Compound	Symmetry	Case	Method	Remark	Theoretical bandgap [eV]	lab value
wurtzite-derived Mg2SbN3	Cmc21	-	HSE06 hybrid DFT	-	2.72	-
BaIrAsO6	P312	-	HSE06 hybrid DFT	-	1.67	-
ScPSe3	P21/m	-	r2SCAN0	-	1.39	-
platinum (Pt)	I4/mmm	-	HSE12	-	0.00	Pt (Fm-3m): band gap = 0 eV (a metal, no gap)
MoSbBi	I4/mmm	(001)-plane biaxial strain: +0.5%	HISS	-	0.00	-
MgCd5	P-62m	-	HSEsol	-	0.00	-
GeSi7	Pmm2	-	rSCAN	-	0.71	-
Sc2HfRh2	P-3m1	-	r2SCAN meta-GGA	-	0.00	-
Ba2Ca3Bi2O2	P-4m2	-	HISS+SOC	-	0.79	-
KNaTeBr4Cl2	C2	-	r2SCAN meta-GGA	-	2.89	-
HfZr4VN6	P3m1	-	DFT-LDA	not the ground state; doubtful	0.00	-
ReIr5	Cmmm	(001)-plane biaxial strain: +3%	r2SCAN meta-GGA	-	0.00	-